Formula, Symmetry, Case, Theory, Result, experimental value
CuInCl4, P2/m, -, LDA, min. optical phonon freq. at Γ (imag. as negative) -35.43 cm⁻¹, -
δ2-molybdenum mononitride, -, biaxially strained by +0.75% in the (10-10) plane, SevenNet-l3i5 (machine-learned potential), cell volume per atom 10.3 A^3/atom, unstrained MoN (P63mc): volume 10.01 Å³/atom (diffraction)